PET-MAD-S 1.6 (machine-learned potential) run on InCuTe₂ (R3̄m) finished: formation energy from the elements = -0.18 eV atom⁻¹ [experiment: InCuTe2 (I-42d): formation enthalpy -107.1 kJ/mol, or -0.2775 eV/atom]
r2SCAN run on RuTaSi (Ima2), biaxially strained by +1% in the (001) plane finished: V/N = 14.7 Å³/atom
PBE run on SnSi₅Ge₆ (P4̄m2), shear strain of +1.12% between the [110] and [001] directions (remark: doubtful) finished: CBM effective mass = 0.29 m_0
MACE-MPA-0 (machine-learned potential) run on WIn₆O₁₂ (R3̄), biaxially strained by +0.75% in the (0001) plane finished: elastic strain energy = 1.005 meV per atom, mean in-plane stress σ∥ (positive = tensile) = 1.648 GPa
PET-OMat-S (machine-learned potential) run on NiPtMg₄Li₂ (R3̄m) (remark: without LO-TO splitting) finished: highest-frequency Γ mode without LO–TO splitting = 368 cm-1
r2SCAN run on vacancy-ordered double perovskite PtCs₂I₆, biaxially strained by -1.2% in the (001) plane finished: V/N = 42.5 Å³/atom [experiment: unstrained PtCs2I6 (Fm-3m): volume 38.59 Å³/atom (diffraction)]
PBE run on Ni₂FeMn (Pmmm), uniaxial [001] strain of -3.6%, laterally clamped finished: nearest-neighbor distance averaged over all atoms = 2.499 angstrom, minimum first-shell distance around Ni = 2.494 angstrom, longest Ni bond length in the first coordination shell = 2.628 angstrom
PBEsol run on Cu3Au-type Zn₃Ti, uniaxial [110] strain of +2%, laterally clamped finished: density of states within about 0.2 eV of the Fermi energy = 0.787 states/eV per atom, Fermi-surface average of vF = 3.508 10⁵ m/s, elastic strain energy = 2.996 meV per atom, longitudinal stress in uniaxial tension (+) or compression (−) = 3.761 GPa
r2SCAN run on Cd2HgZn3S6 (P3m1) finished: V/N = 22.5 Å³/atom
PBE run on InGaO₃ (P6₃/mmc) finished: mass per unit volume = 6.429 g/cm³, nearest-neighbor distance averaged over all atoms = 2.017 angstrom, a-axis length = 3.369 angstrom, lattice parameter c = 12.22 angstrom, avg. NN distance at the Ga site (5 neighbors) = 1.963 angstrom [experiment: a = 3.31, c = 12.039 Å (diffraction)]
GFN1-xTB (tight binding) run on CSi11 (Cm) finished: density of states within about 0.4 eV of the Fermi energy = 0.112 states/eV per atom
PBE run on Na6CO (P-6m2) finished: mass per unit volume = 1.866 g/cm³, nearest-neighbor distance averaged over all atoms = 2.542 angstrom, a-axis length = 4.639 angstrom, lattice parameter c = 7.925 angstrom, avg. NN distance at the O site (11 neighbors) = 2.862 angstrom